Crystal	Space group	System	lab value	Method	Remark	Result
Heusler TiCo2Al	-	-	saturation moment per atom = 0.1875 μB (5 K, SQUID magnetometry)	rVV10	-	magnetization M 0.25 Bohr magnetons per atom
TiSi3C4	P3m1, #156	pressure: 7.5 GPa	-	GFN1-xTB (tight binding)	-	average volume per atom 10.9 A^3/atom
Ti3AlC	Pm-3m	+2.25% uniaxial strain along [110], other dimensions held	-	HSEsol	without LO-TO splitting	highest Γ-point phonon frequency 733 cm^-1
PdPtAu2Cu2In2	C222, #21	-	-	WC	doubtful: it includes the strain energy of another functional's geometry	ΔH_mix relative to PtAuCuIn (I-4m2) and PdAuCuIn (I-4m2) 0.642 meV per atom